First-principles data

* triclinic NbBiO$_4$ (space group P-1): r2SCAN formation energy -2.30 eV per atom
* rhombohedral BiRb$_2$CsF$_6$ (space group R3): HSE06 calculated bandgap energy 6.20 eV
* chalcostibite CuSbS$_2$: r2SCAN+D4 calculated bandgap energy 1.01 eV [measured: optical gap = 1.4 eV (taken as an indirect edge, at an unstated temperature, by diffuse reflectance, on a powder)]
* tetragonal Ir$_2$UAs$_2$ (space group P4/nmm): r2SCAN calculated density 14.20 g/cm³, ΔE vs. competing phases 130 meV/atom, atomisation energy per atom 5.70 eV per atom, electronic density of states at the Fermi level N(E$_F$) 0.51 per eV per atom
* NbVF6 (space group R-3): r2SCAN+U+rVV10 largest atomic magnetic moment 2.20 Bohr magnetons, μ_0M_s 0.43 T, energy advantage of parallel spin alignment over the best alternative arrangement 3 meV per magnetic atom
* tetragonal Ru$_2$ScB$_2$ (space group I4/mmm): r2SCAN volume 13.4 A^3/atom
* trigonal WMnLiCl$_6$ (space group P312): r2SCAN+U calculated density 3.57 g/cm³, ΔE vs. competing phases -8 meV/atom
* cubic Mn$_4$CoNi$_3$Te$_4$ (space group P-43m): PBE formation energy -0.08 eV per atom
* tetragonal SrNa$_4$SI$_4$ (space group I4/mmm): r2SCAN volume 32.0 A^3/atom
* CoF4 (space group Cccm): r2SCAN+U formation energy -1.67 eV per atom
* hexagonal RhYAs (space group P-62m): PBE formation energy -1.12 eV per atom
* Rb2Pt3Te4 (space group Fmmm): r2SCAN+rVV10 calculated density 7.55 g/cm³, ΔE vs. competing phases 32 meV/atom, atomisation energy per atom 4.00 eV per atom
* SnV$_2$C MAX phase: PBE volume 13.7 A^3/atom
* chalcopyrite BeGeAs$_2$: r2SCANh calculated minimum direct band gap 1.83 eV, calculated density 4.89 g/cm³, ΔE vs. competing phases -68 meV/atom
* monoclinic Ac$_2$NiLaO$_6$ (space group P2/m): r2SCAN formation energy -2.97 eV per atom
* tetragonal H$_4$P$_4$O$_{12}$ (space group I-4): r2SCAN volume 15.9 A^3/atom
* rhombohedral Cu$_3$Ba$_4$TeO$_{12}$ (space group R-3m): r2SCAN calculated density 6.55 g/cm³, ΔE vs. competing phases 61 meV/atom, atomisation energy per atom 4.59 eV per atom
* ScMn6Ga4Sn2 (space group P6/mmm): r2SCAN formation energy -0.23 eV per atom
* orthorhombic PdNbSi (space group Pnma): PBE calculated bandgap energy 0.00 eV
* monoclinic Tl$_8$Rb$_2$S$_5$ (space group C2): r2SCAN+rVV10 formation energy -0.56 eV per atom
* Dy5Tl3 (space group P63/mcm): PBE (remark: 4f moments left out) net spin moment 0.00 μB/atom
* orthorhombic Pb$_4$AuCs$_3$ (space group Pmmn): r2SCAN+rVV10 K$_0$ 15 GPa
* cubic Ir$_5$Ce (space group F-43m): PBE formation energy -0.06 eV per atom
* L10 IrMn (space group P4/mmm): PBE formation energy -0.32 eV per atom